Calculated properties

## Mn4Co3Pt (space group P4/mmm, No. 123)
OFR2 results
net magnetization: 2.1 μB per atom

## IrSn2 (space group C2/m, No. 12)
MACE-MPA-0 (machine-learned potential) results
volume per atom: 21 Å3/atom
measured: IrSn2 (Fm-3m): volume 21.22 Å³/atom (diffraction)

## Ti8W (space group I4/mmm, No. 139)
r²SCAN results
volume per atom: 17 Å3/atom

## H6VO3F3 (space group R3m, No. 160)
HSE06 results
photon energy at which the absorption coefficient reaches 10 μm⁻¹: 7.307 eV
reflectivity at 589 nm: 3.555 %
real part of the complex refractive index at 589 nm: 1.465
optical extinction coefficient at a wavelength of 589 nm: 0.000
real part of the complex refractive index at 193 nm: 1.521
optical extinction coefficient at a wavelength of 193 nm: 0.036

## Zn5NiSe8 (space group F-43m, No. 216)
r²SCAN results
E_f: -0.3 eV/atom

## MnCoTiSi2 (space group I-4m2)
LDA results
elastic modulus C13: 165.9 GPa
elastic modulus C33: 280.3 GPa
elastic modulus C44: 76.75 GPa
largest atomic spin magnetic moment: 1.508 μB
E_MAE (easy axis > 0): 0.027 meV atom⁻¹
magnetocrystalline anisotropy energy density (positive for an easy axis): 0.345 MJ/m³

## RuCo2PdNi4 (space group Pmmm, No. 47)
r²SCAN results
remark: doubtful: it includes the strain energy of another functional's geometry
E_f: 0.1 eV/atom

## Ca6HfS8 (space group Fm-3m, No. 225)
MACE-MPA-0 (machine-learned potential) results
frequency of the lowest Γ-point optical mode (negative values denote imaginary frequencies): 86.32 cm⁻¹

## Mg3Sn2ZnO6 (space group P4mm)
HSE06+D3 results
a: 3.892 angstrom
length of lattice vector c: 12.93 angstrom
calculated density: 3.999 g/cm^3
nearest-neighbor distance averaged over all atoms: 2.022 angstrom
distance from oxygen to the closest atom in its first coordination shell: 1.948 angstrom
maximum first-shell O–neighbour separation r_max: 2.215 angstrom

## RbCuMgS2 (space group Cmme, No. 67)
GGA-PBEsol results
remark: doubtful
me*: 0.39 m₀

## BaLuCuFeO5 (space group P4mm, No. 99), uniaxial [110] strain of +1.5%, laterally clamped
r²SCAN results
remark: not the ground state
computed VBM–CBM gap: 0.0 eV

## AgIn4AlSe8 (space group P-42m, No. 111)
MS2 results
me*: 0.15 m₀

## NbW3Se7Te (space group P3m1, No. 156)
SevenNet-0 (machine-learned potential) results
remark: doubtful: it includes the strain energy of another functional's geometry
E_f: -0.6 eV/atom

## FePdNi (space group I4mm)
GGA-PBEsol results
net magnetization: 1.2 μB per atom

## Mo3Al (space group Fm-3m, No. 225)
EAM (force field) results
frequency of the lowest Γ-point optical mode (negative values denote imaginary frequencies): 182.0 cm⁻¹

## AuNi4 (space group Immm)
MACE-MPA-0 (machine-learned potential) results
bulk modulus: 178 GPa

## In6AlSb7 (space group R3)
GGA-PBEsol results
volume per atom: 34 Å3/atom

## HfZrTa4Mo2C6 (space group Pm, No. 6)
r²SCAN results
average DOS within approximately ±0.4 eV of the Fermi level: 0.260 states/eV per atom

## BaSrAl4S8 (space group C222, No. 21)
PBEsol+D3(BJ) results
computed VBM–CBM gap: 3.7 eV

## tetragonal PtS
GW (G₀W₀@PBE) results
computed VBM–CBM gap: 1.1 eV
measured: optical gap 0.8 eV (tetragonal, B17, polycrystal)

## PtNiCu3Al5 (space group Cm, No. 8)
MS-PBEl results
remark: doubtful: it includes the strain energy of another functional's geometry
E_f: -0.5 eV/atom

## CdSbTe2Cl (space group C2/m)
r²SCAN results
volume per atom: 32 Å3/atom

## SrAg4Sb4 (space group I4/m, No. 87)
HSEsol results
volume per atom: 28 Å3/atom

## ScSiO (space group R-3m, No. 166), cell parameters taken from YSiO
r²SCAN results
nearest-neighbor distance averaged over all atoms: 2.221 angstrom
average distance from the Sc site to its 4 nearest neighbors: 2.209 angstrom